Calculated properties

KMnFeF7 [C2/c, no. 15] by r2SCAN+U -> V/N 15 Å^3/atom
ScBeCF [P-3m1, no. 164] by r²SCAN -> density ρ 3.24 g cm⁻³, energy above the lowest-energy combination of other phases -8 meV/atom, cohesive energy (E_coh) 5.88 eV atom⁻¹
MgB [P63/mmc, no. 194] by r²SCAN -> compression modulus 95 GPa
Ag2HgI4 [I-4] by r2SCAN+rVV10 -> V/N 36 Å^3/atom; vs experimental value: volume = 36.01 Å³/atom (diffraction)